compound	symmetry	case	method	remark	result	expt.
tetragonal HgMgGe2P4	I-4, #82	-	HSE06	-	calculated band gap Eg 1.83 eV	-
monoclinic C26H16Te2	P2/c, #13	-	vdW-DF-cx	doubtful: it includes the strain energy of another functional's geometry	enthalpy of formation 0.23 eV per atom	-
monoclinic C8H20AuF6N4P	C2/m, #12	-	TPSSh	doubtful: the k-points may have missed a band edge, or a crossing of bands	calculated minimum direct band gap 4.560 eV	-
rhombohedral Sn4Pd3	R-3m, #166	-	PET-MAD-S 1.6 (machine-learned potential)	-	enthalpy of formation -0.40 eV per atom	-
epsilon1-copper germanide	Pmmn, #59	+2% uniaxial strain along [100], other dimensions held	SOGGA11	-	DOS near EF (about ±0.2 eV) 0.281 states/eV per atom	-
monoclinic SnGe5Se12	C2, #5	+2% uniaxial strain along [100], other dimensions held	r2SCAN	-	mean nearest-neighbor separation 2.381 angstrom; distance from tin to the closest atom in its first coordination shell 2.552 angstrom; longest Sn bond length in the first coordination shell 2.563 angstrom	-
hexagonal Zr3O	P6_322, #182	at 5 GPa	r2SCAN	-	average volume per atom 17.4 Å3/atom	Zr3O (R-3c) at ambient pressure: volume = 17.83 Å³/atom (diffraction)
tetragonal Sc2O	I4_1/amd, #141	-	r2SCAN	-	average volume per atom 15.6 Å3/atom	-
hexagonal Al3Pd2Hf3	P-62m, #189	on the lattice of Hf3Pd2In3	r2SCAN+SOC	-	DOS near EF (about ±0.2 eV) 0.579 states/eV per atom	-
tetragonal Sn2CrO6	P4_2/mnm, #136	-	v2-sregTM	-	strong optical absorption onset E_onset at 10 μm⁻¹ 1.646 eV; reflectance at 589 nm 17.32 %; 589 nm refractive index 2.284; extinction coefficient k at 589 nm 0.514; 193 nm refractive index 1.872; extinction coefficient k at 193 nm 1.262	-
orthorhombic Nb2LiKO6	Amm2, #38	-	SevenNet-l3i5 (machine-learned potential)	-	lowest zone-center optical phonon frequency (negative if imaginary) -171.2 cm^-1	-
tetragonal In4GeTe3	I4/mmm, #139	-	MS-PBEl	doubtful: it includes the strain energy of another functional's geometry	enthalpy of formation -0.13 eV per atom	-